Calculated properties

| Formula | Space group | Case | Theory | Remark | Result | measured |
|---|---|---|---|---|---|---|
| hexagonal Bi5 In1 | #189 | - | r2SCAN meta-GGA | doubtful | near-Fermi-level density of states (DOS, window half-width ≈ 0.2 eV) 0.517 states/eV per atom | - |
| monoclinic Ge2 Pt5 Si3 | #12 | - | r2SCAN meta-GGA | - | near-Fermi-level density of states (DOS, window half-width ≈ 0.2 eV) 0.342 states/eV per atom | - |
| rhombohedral Ba2 P1 | #166 | - | PBE+D3(BJ) | - | near-Fermi-level density of states (DOS, window half-width ≈ 0.2 eV) 0.619 states/eV per atom; ⟨vF⟩ 3.062 10⁵ m/s | - |
| Pt | Fm-3m | - | DFT (PBE) | - | near-Fermi-level density of states (DOS, window half-width ≈ 0.2 eV) 1.787 states/eV per atom; ⟨vF⟩ 4.359 10⁵ m/s; Voigt–Reuss–Hill shear modulus 61.79 GPa; VRH-averaged elastic modulus E 171.3 GPa; elastic stiffness coefficient c11 313.2 GPa; elastic stiffness coefficient c12 218.8 GPa | shear modulus 60.8 GPa (fcc (A1)), Young's modulus 172 GPa (in tension), C11 347 GPa (cubic, single crystal, 298 K), C12 250.7 GPa (single crystal, 300 K) |
| Fe7Ru | Im-3m | - | DFT (PBEsol) | - | near-Fermi-level density of states (DOS, window half-width ≈ 0.2 eV) 1.067 states/eV per atom; spin polarization P close to the Fermi level 42.52 %; maximum local spin moment 2.279 μ_B | - |
| tetragonal C2 Ca3 Sn2 Zr3 | #115 | - | PW91 | - | near-Fermi-level density of states (DOS, window half-width ≈ 0.2 eV) 0.511 states/eV per atom | - |
| tetragonal diplatinum silicide | #139 | at 10 gigapascals | DFT (PBEsol) | - | near-Fermi-level density of states (DOS, window half-width ≈ 0.2 eV) 0.253 states/eV per atom; ⟨vF⟩ 10.25 10⁵ m/s; orientationally averaged unscreened plasma frequency 7.235 eV; intraband plasma energy for polarisation parallel to the basal plane 6.058 eV; c-axis unscreened plasma energy 9.146 eV; (ρλ)_avg over directions 10.77 10⁻¹⁶ Ω m² | - |
| gamma-zirconium monohydride | - | - | rev-vdW-DF2 | - | near-Fermi-level density of states (DOS, window half-width ≈ 0.2 eV) 0.548 states/eV per atom; ⟨vF⟩ 3.602 10⁵ m/s | - |
| B27 iron monoboride | - | +2% biaxial (001) strain at constant perpendicular cell length | DFT (PBEsol) | - | near-Fermi-level density of states (DOS, window half-width ≈ 0.2 eV) 0.848 states/eV per atom; spin polarization P close to the Fermi level -67.64 %; maximum local spin moment 1.283 μ_B | unstrained FeB (Pnma): ordered moment 1.1 μB (for Fe, 4 K, magnetisation) |
| hexagonal manganese monotelluride | #194 | - | PW91 | not the ground state | near-Fermi-level density of states (DOS, window half-width ≈ 0.2 eV) 0.967 states/eV per atom; spin polarization P close to the Fermi level -32.89 %; maximum local spin moment 3.603 μ_B | ordered moment 4.62 μB (for Mn, at 2 K, by neutron diffraction, on a single crystal) |
| tetragonal Fe1 Mn1 Ni6 | #123 | +3% uniaxial deformation along [001] | r2SCAN meta-GGA | - | near-Fermi-level density of states (DOS, window half-width ≈ 0.2 eV) 0.464 states/eV per atom; spin polarization P close to the Fermi level -39.83 %; maximum local spin moment 3.532 μ_B | - |
| CuPt-type Ga2AsSb | - | +3% axial strain along [0001] at fixed cross-section | DFT-LDA | doubtful | near-Fermi-level density of states (DOS, window half-width ≈ 0.2 eV) 0.042 states/eV per atom | - |
| tetragonal Fe2 Lu1 Si2 | #139 | - | WC+SOC | - | near-Fermi-level density of states (DOS, window half-width ≈ 0.2 eV) 0.902 states/eV per atom | - |
| orthorhombic Ir7 Pt1 | #65 | (010) in-plane biaxial strain of +2.4% | PBEsol+SOC | - | near-Fermi-level density of states (DOS, window half-width ≈ 0.2 eV) 1.142 states/eV per atom | - |
| orthorhombic Fe1 Mn5 Sn2 | #38 | - | DFT (PBEsol) | - | near-Fermi-level density of states (DOS, window half-width ≈ 0.2 eV) 0.801 states/eV per atom; spin polarization P close to the Fermi level 19.94 %; maximum local spin moment 1.614 μ_B | - |
| hexagonal hafnium(III) nitride | #194 | - | WC | - | near-Fermi-level density of states (DOS, window half-width ≈ 0.2 eV) 0.261 states/eV per atom | - |